DFT results

[PBE+U] wurtzite MnO: mean atomic volume = 13.9 Å³/atom; vs observed: volume 13.26 Å³/atom (diffraction)
[DFT-r2SCAN] tetragonal MnNiZn in P4/mmm: mean atomic volume = 12.8 Å³/atom